gamma-MoNi3: calculated and measured properties

Volume
- calculated, GGA-PBEsol: 11.42 Å³/atom
- calculated, GGA-PBE: 11.89 Å³/atom
- calculated, PW91: 11.88 Å³/atom
- calculated, r2SCAN+rVV10: 11.44 Å³/atom
- calculated, HSE06: 11.43 Å³/atom
- calculated, HSEsol: 11.13 Å³/atom
- calculated, optB88-vdW: 11.9 Å³/atom
- calculated, optPBE-vdW: 12 Å³/atom
- calculated, GAM: 11.87 Å³/atom
- calculated, HISS: 11.26 Å³/atom
- calculated, SCAN: 11.41 Å³/atom
- calculated, LDA: 11.15 Å³/atom
- calculated, r²SCAN: 11.54 Å³/atom
- calculated, AM05: 11.29 Å³/atom
- lab: 11.90 Å³/atom (diffraction)